DFT results

Crystal	Symmetry	Theory	r2SCAN-calculated ε$_{inf}$	experiment
alpha-Rh$_2$O$_3$	-	r²SCAN	14.22	-
Al2 As2 Cs2 O7	Imm2, #44	r²SCAN	2.79	-
K2 S3 Ti1	Cmcm, #63	r²SCAN	4.82	-
Ba2 O6 Sr1 W1	C2/m, #12	r²SCAN	4.10	-
As1 La1 Te1	Pnma, #62	r²SCAN	16.64	-
Cl6 Cs2 Hf1	P$\bar{3}$m1, #164	r²SCAN	2.85	-
P2 Si3	P2$_1$/m, #11	r²SCAN	9.40	-
I2 Na1 Rb1	R$\bar{3}$m, #166	r²SCAN	2.90	-
Ba3Pb5S8	Pmm2	r²SCAN	8.33	-
B3 Bi1 O6	Pca2$_1$, #29	r²SCAN	4.12	B3 Bi1 O6 (monoclinic, C2): electronic permittivity = 2.9 (single crystal, along b, 300 K, polarized IR reflectivity)
Cs4MgBr6	P4/mnc	r²SCAN	2.61	-
scheelite-type NaLaW$_2$O$_8$	I$\bar{4}$, #82	r²SCAN	3.65	-
P2 Sr1	P2$_1$/c, #14	r²SCAN	8.51	-
Ga1 O3 Rh1	P6$_3$/mmc, #194	r²SCAN	6.35	-
Cu3Ga7S12	P-4	r²SCAN	6.37	-
Br3 Ge1 Li1	P6$_3$, #173	r²SCAN	4.50	-
NaLiZnSe2	I-4m2	r²SCAN	5.01	-
zircon-type NbBO$_4$	-	r²SCAN	5.47	-
RhBr3	C2/m	r²SCAN	6.18	-
Ba2 H6 Ru1	Fm$\bar{3}$m, #225	r²SCAN	4.19	-
Ca2H2(CN2)	P-3m1	r²SCAN	3.38	-
γ-CuBr	F$\bar{4}$3m, #216	r²SCAN	5.10	electronic permittivity = 4.06 (γ, 298 K)
Ca2 I6 Sr1	P$\bar{3}$1m, #162	r²SCAN	3.50	-
B1 Br1 S3 Tl4	Cm, #8	r²SCAN	6.27	-
Na2MgSiS4	Pc	r²SCAN	3.54	-
Br1 H4 I3 Sr4	P3m1, #156	r²SCAN	3.35	-
AlTaO4	P2/c	r²SCAN	4.25	-
RbHgGeF6	P-1	r²SCAN	2.04	-
Rb2 S3	Cmc2$_1$, #36	r²SCAN	3.66	-
beta2-Na2ThF6	-	r²SCAN	2.29	-
chalcopyrite AgAlSe$_2$	I$\bar{4}$2d, #122	r²SCAN	6.11	-
BeGeN2	Pmc21	r²SCAN	4.90	-